When NaLi₂₃Mn₄Cl₃₂ [C2/m] is calculated with r2SCAN+U, the bulk modulus is 30 GPa.
We ran r2SCAN on InGa5N6 [P3m1] and found that its bulk modulus is 184 GPa.
We ran r2SCAN on Ti2NiSi2 [C2/m] and found that its bulk modulus is 171 GPa.
When Hf₃TaN₂ [P2₁/m] is calculated with r2SCAN, the bulk modulus is 217 GPa.
We ran r2SCAN on Nb5GaSb2 [I4/mcm] and found that its bulk modulus is 174 GPa.
When CaPdF₄ [I4/mcm] is calculated with r2SCAN, the bulk modulus is 86 GPa.
We ran r2SCAN on NbMn [Pm-3m] and found that its bulk modulus is 232 GPa.
When LiPr₂(CN₂)₂F₃ [C2/c] is calculated with r2SCAN, the bulk modulus is 103 GPa.
When LaPt₂Si₂ [I4/mmm] is calculated with r2SCAN, the bulk modulus is 137 GPa.
We ran r2SCAN on CsCl-type OsSi and found that its bulk modulus is 319 GPa.
We ran r2SCAN+rVV10 on Sc₅W₂C₇ [C2/m] and found that its bulk modulus is 201 GPa.
We ran r2SCAN+D4 on alpha-ZrNI and found that its bulk modulus is 37 GPa.
As measured, Mg3Sb2 (P-3m1) has a bulk modulus of 38 GPa (trigonal CaAl2Si2-type, 300 K, equation of state fit to powder XRD). We ran r2SCAN+rVV10 on anti-La2O3-type Mg₃Sb₂ and found that its bulk modulus is 47 GPa.
When Y₃BiO₆ [R-3] is calculated with r2SCAN, the bulk modulus is 141 GPa.
We ran r2SCAN on Ru₆₃Cu [Fmm2] and found that its bulk modulus is 336 GPa.
When Ba₂Nd₂Fe₄O₁₁ [Cmmm] is calculated with r2SCAN+U, the bulk modulus is 159 GPa.
Measurements on BAsO4 (I-4) find a bulk modulus of 49 GPa (powder, high-pressure X-ray diffraction). When cristobalite-type BAsO₄ is calculated with r2SCAN, the bulk modulus is 58 GPa.
We ran r2SCAN+rVV10 on PdTiTe₂ [P2₁/c] and found that its bulk modulus is 33 GPa.
We ran r2SCAN+rVV10 on Bi₂₄RhSb₇S₄₈ [P1] and found that its bulk modulus is 25 GPa.
When Ag₄Al₃ [Immm] is calculated with r2SCAN, the bulk modulus is 106 GPa.
We ran r2SCAN on ScAgSn₂ [P4/mmm] and found that its bulk modulus is 76 GPa.
We ran r2SCAN on Ni₅(PO₄)₄ [P-1] and found that its bulk modulus is 86 GPa.
When Ga₃Re(NO₂)₄(NO₃)₁₆ [P1] is calculated with r2SCAN+rVV10, the bulk modulus is 15 GPa.
When K₂PdS₂ [Immm] is calculated with r2SCAN, the bulk modulus is 38 GPa.